Calculated properties

[PBEsol] NaNiSe2 [No. 15]: lattice constant a = 6.872 Å, lattice constant b = 9.867 Å, lattice constant c = 5.289 Å, density = 4.815 g/cm³, mean distance to the nearest neighbour = 2.476 Å, β of the conventional cell = 112.8 °
[PBE] wurtzite MgTe [P63mc]: lattice constant a = 4.608 Å, lattice constant c = 7.501 Å, density = 3.658 g/cm³, mean distance to the nearest neighbour = 2.817 Å, shortest distance from Mg to its first shell of neighbours = 2.817 Å, longest distance from Mg to its first shell of neighbours = 2.823 Å; vs experiment: a = 4.54, c = 7.395 Å, density = 3.85 g/cm³ (wurtzite)
[PBE+U] BaLaVO4 [No. 107]: lattice constant a = 3.970 Å, lattice constant c = 13.13 Å
[PBEsol] Au4Cu5Sn3 [No. 156]: lattice constant a = 4.511 Å, lattice constant c = 11.08 Å, density = 12.43 g/cm³, mean distance to the nearest neighbour = 2.704 Å
[PBEsol] AgHgIn6 [No. 187]: lattice constant a = 6.529 Å, lattice constant c = 5.182 Å, density = 8.657 g/cm³, mean distance to the nearest neighbour = 3.187 Å, shortest distance from Hg to its first shell of neighbours = 3.199 Å, longest distance from Hg to its first shell of neighbours = 3.265 Å
[PBE] ScMn8Al4 [No. 5]: lattice constant a = 9.779 Å, lattice constant b = 8.604 Å, lattice constant c = 4.659 Å, β of the conventional cell = 118.4 °
[PBE+D3(BJ)] Ga2AlB3N6 [No. 156]: lattice constant a = 2.872 Å, lattice constant c = 20.04 Å, density = 3.280 g/cm³, mean distance to the nearest neighbour = 1.683 Å
[PBE] YMn4Si4 [No. 86]: lattice constant a = 7.719 Å, lattice constant c = 4.403 Å
[PBEsol] BaYMn2O5 [No. 123], uniaxial [001] strain of +2.4% (remark: not the ground state): lattice constant a = 3.865 Å, lattice constant c = 7.561 Å, density = 6.119 g/cm³, mean distance to the nearest neighbour = 2.102 Å, shortest distance from Mn to its first shell of neighbours = 1.954 Å, longest distance from Mn to its first shell of neighbours = 2.058 Å
[PBE] WSiC2 [No. 186], uniaxial [0001] strain of -3%: lattice constant a = 3.131 Å, lattice constant c = 10.95 Å, density = 8.434 g/cm³, mean distance to the nearest neighbour = 1.930 Å, shortest distance from Si to its first shell of neighbours = 1.883 Å, longest distance from Si to its first shell of neighbours = 1.919 Å
[PBE] LaSnAlTiO6 [F-43m], -1% uniaxial strain along [111]: lattice constant a = 7.740 Å, density = 6.138 g/cm³
[PBE+U] Li3Mn2Ni5O12 [No. 5]: lattice constant a = 4.938 Å, lattice constant b = 8.837 Å, lattice constant c = 9.781 Å, β of the conventional cell = 100.9 °
[PBEsol] Hf3ZrO8 [No. 25]: lattice constant a = 3.572 Å, lattice constant b = 7.142 Å, lattice constant c = 5.169 Å, density = 9.504 g/cm³, mean distance to the nearest neighbour = 2.064 Å
[PBE] SnSi4 [No. 8], (010)-plane biaxial strain: +1%: lattice constant a = 13.49 Å, lattice constant b = 4.006 Å, lattice constant c = 9.953 Å, density = 3.275 g/cm³, mean distance to the nearest neighbour = 2.425 Å, shortest distance from Sn to its first shell of neighbours = 2.571 Å
[PBE] MgLa2TiO6 [R-3]: lattice constant a = 5.630 Å, lattice constant c = 13.55 Å, density = 5.974 g/cm³, mean distance to the nearest neighbour = 2.067 Å
[PBE] PbCd5Se6 [No. 156], (0001)-plane biaxial strain: -1.2%: lattice constant a = 4.357 Å, lattice constant c = 22.61 Å, density = 5.552 g/cm³, mean distance to the nearest neighbour = 2.693 Å, shortest distance from Pb to its first shell of neighbours = 2.903 Å, longest distance from Pb to its first shell of neighbours = 3.133 Å
[LDA] rutile SnO2: lattice constant a = 4.730 Å, lattice constant c = 3.199 Å, density = 6.993 g/cm³, mean distance to the nearest neighbour = 2.047 Å; vs experiment: a = 4.737, c = 3.186 Å (rutile, low temperature), density = 7.02 g/cm³ (cassiterite, mean value for mineral)
[r2SCAN] ScZn2Se3F [No. 187], P = 2 GPa: lattice constant a = 3.742 Å, lattice constant c = 9.948 Å, density = 5.942 g/cm³, mean distance to the nearest neighbour = 2.490 Å, shortest distance from Se to its first shell of neighbours = 2.615 Å, longest distance from Se to its first shell of neighbours = 2.923 Å
[r2SCAN] Cu2TlSe2 [No. 139]: lattice constant a = 3.857 Å, lattice constant c = 14.31 Å, density = 7.636 g/cm³, mean distance to the nearest neighbour = 2.644 Å, shortest distance from Se to its first shell of neighbours = 2.450 Å, longest distance from Se to its first shell of neighbours = 2.450 Å; vs experiment: a = 3.857, c = 14.041 Å (300 K, powder X-ray diffraction)
[PBE] Ge4Si [No. 12], (100)-plane biaxial strain: +1.6%: lattice constant a = 13.38 Å, lattice constant b = 4.101 Å, lattice constant c = 10.04 Å, density = 4.452 g/cm³, mean distance to the nearest neighbour = 2.460 Å, shortest distance from Si to its first shell of neighbours = 2.382 Å
[PBE] TlAlF4 [No. 140]: lattice constant a = 5.202 Å, lattice constant c = 13.00 Å, density = 5.803 g/cm³, mean distance to the nearest neighbour = 2.018 Å; vs experiment: a = 5.142, c = 12.807 Å (diffraction); TlAlF4 (tetragonal, P4/mmm): density = 6.09 g/cm³
[PBEsol] GaAlPSb [No. 25]: lattice constant a = 4.092 Å, lattice constant b = 4.097 Å, lattice constant c = 5.807 Å, density = 4.255 g/cm³, mean distance to the nearest neighbour = 2.463 Å
[PBEsol] FePd [No. 166], (0001)-plane biaxial strain: -1%: lattice constant a = 2.653 Å, lattice constant c = 12.97 Å, density = 10.22 g/cm³, mean distance to the nearest neighbour = 2.650 Å, shortest distance from Pd to its first shell of neighbours = 2.650 Å, longest distance from Pd to its first shell of neighbours = 2.653 Å
[PBEsol] Pd2RuNiGe2 [P-6m2]: lattice constant a = 4.175 Å, lattice constant c = 5.431 Å, density = 10.49 g/cm³, mean distance to the nearest neighbour = 2.488 Å, shortest distance from Ni to its first shell of neighbours = 2.410 Å, longest distance from Ni to its first shell of neighbours = 2.749 Å